Simulation summary

PBEsol predicts that LaPtAs in I4<sub>1</sub>md (ε<sub>biax</sub> = -1.5% in the (110) plane) has a volume of 21.8 Å³/atom. PBEsol predicts that CdVO3 in Cmcm has a magnetic moment of 0.20 μB/atom. In the lab, CdVO3 (Pnma) shows a net moment of 0.2 μB/atom (roughly, at 2 K, by SQUID magnetometry, on a polycrystal). r2SCAN gives CrIn<sub>2</sub>SbO<sub>8</sub> in Cmmm (at the lattice parameters of MoIn<sub>2</sub>SbO<sub>8</sub>) a mean distance to the nearest neighbour of 1.952 Å and a mean distance from the Cr site to its 6 nearest neighbours of 1.919 Å. PBEsol predicts that Ag<sub>5</sub>AlF<sub>8</sub> in C2/m has a lowest optical phonon at the zone centre (negative if imaginary) of 18.69 cm⁻¹.